{"compound": "scandium gallium aluminum oxide ScGa2AlO6", "space_group": "R3", "system": "-1% uniaxial strain along [11-20]", "method": "PBE", "volume [Å³/atom]": 10.1}
{"compound": "intermetallic CoNiCu", "space_group": "I4mm", "method": "PBE", "lattice constant a [Å]": 2.501, "lattice constant c [Å]": 10.79, "density [g/cm³]": 8.917, "mean distance to the nearest neighbour [Å]": 2.464}
{"compound": "Hf4Zr2CP5", "space_group": "Cm", "method": "AM05", "density of states within about 0.4 eV of the Fermi level [states/eV per atom]": 0.381}
{"compound": "C1b PtMnSb", "expt.": "ordered moment = 4.02 μB (for Mn, XMCD sum rules)", "method": "r2SCAN", "density of states within about 0.2 eV of the Fermi level [states/eV per atom]": 0.301, "mean Fermi velocity [10⁵ m/s]": 8.152, "spin polarisation near the Fermi level [%]": 42.19, "largest spin moment on one atom [μB]": 4.120}
{"compound": "HfSnSi2O8", "space_group": "P2", "system": "+1% biaxial strain in the (010) plane", "method": "PBE0@PBE", "calculated smallest direct gap [eV]": 5.770}
{"compound": "Sc2Mn2N3Cl3", "space_group": "P-6m2", "method": "PET-OMat-S (machine-learned potential)", "elastic constant C44 [GPa]": 12.85}
{"compound": "CsCl-type RuSi", "space_group": "Pm-3m", "system": "+1.2% shear strain between [001] and [110]", "method": "PBEsol", "mean distance to the nearest neighbour [Å]": 2.506, "shortest distance from Si to its first shell of neighbours [Å]": 2.506, "longest distance from Si to its first shell of neighbours [Å]": 2.535}
{"compound": "tantalum tungsten nitride Ta2W3N5", "space_group": "P-6m2", "method": "PBE", "lattice constant a [Å]": 2.908, "lattice constant c [Å]": 14.48, "density [g/cm³]": 15.40, "mean distance to the nearest neighbour [Å]": 2.206, "shortest distance from Ta to its first shell of neighbours [Å]": 2.219, "longest distance from Ta to its first shell of neighbours [Å]": 2.225}
{"compound": "beta-GaS", "expt.": "a = 3.585, c = 15.5 Å (diffraction), density = 3.86 g/cm³ (298 K)", "method": "PBE+D3(BJ)", "lattice constant a [Å]": 3.607, "lattice constant c [Å]": 15.47, "density [g/cm³]": 3.879, "mean distance to the nearest neighbour [Å]": 2.355}
{"compound": "intermetallic Ni2Cu3Al3", "space_group": "P4mm", "system": "at 10 GPa", "method": "PET-OMat-S (machine-learned potential)", "volume [Å³/atom]": 11.8}
{"compound": "intermetallic Ti2TaCo6Al3", "space_group": "Pmm2", "method": "LDA", "density of states within about 0.4 eV of the Fermi level [states/eV per atom]": 0.761, "largest spin moment on one atom [μB]": 0.001}
{"compound": "wurtzite InAs", "expt.": "InAs (F-43m): volume = 27.79 Å³/atom (diffraction)", "method": "PET-OMAD-S (machine-learned potential)", "volume [Å³/atom]": 28.3}
{"compound": "4H-Cu", "space_group": "P63/mmc", "method": "GFN1-xTB (tight binding)", "lowest optical phonon at the zone centre (negative if imaginary) [cm⁻¹]": 48.51}
{"compound": "potassium iron telluride KFeTe2", "space_group": "C2/c", "method": "PBE", "volume [Å³/atom]": 33.8}
{"compound": "CdZn4Se3Te2", "space_group": "R3m", "method": "PBEsol", "lattice constant a [Å]": 4.156, "lattice constant c [Å]": 51.45, "density [g/cm³]": 5.605, "mean distance to the nearest neighbour [Å]": 2.509}
{"compound": "TaNbS2Te2", "space_group": "P-6m2", "system": "-1.5% biaxial strain in the (0001) plane", "method": "PBE+D3(BJ)", "strain normal to the (0001) plane [%]": 1.289}